Computed values

Formula	Symmetry	experiment	Method	Result
Nb₃SeCl₇	P3m1	-	r²SCAN+rVV10 shifted to the HSE06 gap	calculated absorption onset energy minus bandgap 0.00 eV; photon energy at which the direct absorption coefficient reaches 10 μm⁻¹ 1.83 eV; coefficient of direct absorption for 589 nm light 7.0 per μm; ideal solar cell efficiency η (thickness L = 0.5 μm, direct absorption) 27.0 %
Ti₄ZnGe₇	I4̄m2	-	r2SCAN	Bader volume averaged over Ti sites 10.7 Å3; Bader volume averaged over Zn sites 14.1 Å3; Bader volume averaged over Ge sites 19.1 Å3
LaMg₃As₃	P6₃/mmc	-	r²SCAN+rVV10	band center ε_4p − E_VBM of occupied As states -1.73 eV
CuMn(SeO4)2	C2/m	-	r²SCAN+U	formation energy from the elements -0.94 eV/atom
dicalcium magnesium disilicate	P2₁/c	Ca2MgSi2O7 (akermanite, normal (N) structure): bulk modulus 93.5 GPa (zero-pressure value from Birch-Murnaghan fit to high-pressure N structure, K' = 4, synchrotron powder diffraction)	r2SCAN	linear pressure coefficient of Eg 77.1 meV/GPa; calculated hydrostatic deformation potential of the gap (dE_g/dlnV) -4.73 eV; calculated V(∂Eg^dir/∂V) -4.73 eV; hydrostatic bulk modulus 61.4 GPa
La2Mo3O12	P-421m	-	r2SCAN	energy spacing of the two uppermost valence bands 0.00 eV
ScV₄Al₈	I4/mmm	-	r2SCAN	avg. Bader charge (Sc) 1.51 e; avg. Bader charge (V) 0.06 e; avg. Bader charge (Al) -0.22 e
Rb₄BiNp₃Te₈	R3̄m	-	r²SCAN+rVV10	effective mass of holes in the a–b plane 0.54 m_e; effective hole mass along the crystallographic c axis 8.9 m_e
La₄RhInGe₄	C2/m	-	HSE06	calculated bandgap 0.00 eV
double perovskite Ba₂CaMoO₆	-	-	r2SCAN	avg. Bader charge (Ba) 1.61 e; avg. Bader charge (Ca) 1.56 e; avg. Bader charge (Mo) 2.88 e; avg. Bader charge (O) -1.28 e
NdNi₉In₂	P4/mbm	-	r2SCAN	N_5d(EF) of Nd in states/(eV·Nd atom) 0.34; N_3d(EF) of Ni in states/(eV·Ni atom) 0.80; N_5s(EF) of In in states/(eV·In atom) 0.061; N_5p(EF) of In in states/(eV·In atom) 0.26
Péligot's salt	P2₁/c	-	r²SCAN shifted to the HSE06 gap	long-wavelength index of refraction 1.86; optical permittivity ε_opt 3.45; real part of the complex refractive index at 589 nm 1.92; Δn(λ → ∞) 0.056; Δn(589 nm) 0.060; V-number 19
La₃Au₂Zn₄	C2/m	-	r2SCAN	plasma frequency 3.97 eV; square root of the mean-square Fermi velocity 4.36 ×10⁵ m/s; ρλ 15.0 ×10⁻¹⁶ Ω m²; min. plasma freq. 3.64 eV; maximum plasma frequency 4.17 eV; best-axis ρλ 14.1 ×10⁻¹⁶ Ω m²
CaLaRh₂In₄	Amm2	-	r2SCAN	avg. Bader charge (Ca) 1.36 e; avg. Bader charge (La) 1.39 e; avg. Bader charge (Rh) -1.22 e; avg. Bader charge (In) -0.08 e
iridium monoboride	P4/nmm	-	r2SCAN	optical absorption per unit volume of a small spherical particle in water between 400 and 700 nm 14 μm²/μm³; optical absorption per unit volume of a small spherical particle in water between 700 and 1350 nm 2.9 μm²/μm³
La₅SeS₄	Immm	-	r²SCAN+rVV10	interband contribution to ε2 at 3 eV 2.1; interband contribution to ε2 at 5 eV 4.3
(NH₄)₂Fe(C₂O₄)Cl₃·2H₂O	P2₁/m	-	r²SCAN+U+rVV10 shifted to the HSE06 gap	long-wavelength index of refraction 1.64; optical permittivity ε_opt 2.68; real part of the complex refractive index at 589 nm 1.67; Δn(λ → ∞) 0.149; Δn(589 nm) 0.166; V-number 22
YBi(PO₄)₂	I4̄m2	-	HSE06	calculated min. direct gap 6.24 eV; calculated E_gap with SO coupling 4.96 eV; calculated minimum direct band gap with spin-orbit coupling 5.04 eV
YPd₄	Imma	-	r2SCAN	(ρλ)_max (worst transport axis) 25.7 ×10⁻¹⁶ Ω m²
Ir₂CuB	Cmcm	-	r2SCAN	(ρλ)_max (worst transport axis) 13.6 ×10⁻¹⁶ Ω m²
Y2IrPdSi4	Amm2	-	r2SCAN	K0 133 GPa
CaNF	C2/m	-	r2SCAN	electron effective mass m* 2.00 m_e
Fe2CoGa	F-43m	-	r2SCAN	Ga 4p orbital occupancy per atom 2.8; barycentre of the filled part of the Ga 4p band referenced to the Fermi energy -3.96 eV
zinc blende manganese(II) telluride	-	MnTe (F-43m): Young's modulus 34 GPa (film, nanoindentation on the), bulk modulus 37 GPa (film, from Brillouin-scattering elastic constants); MnTe (α, NiAs type, P63/mmc): density 6.14 g/cm³ (from older lattice constants, X-ray lattice constants)	r²SCAN+rVV10	G 11.5 GPa; Young's modulus 31.7 GPa; Poisson's ratio (μ) 0.37; density ρ 4.91 g cm⁻³; hydrostatic bulk modulus 42.2 GPa; universal elastic anisotropy index 0.64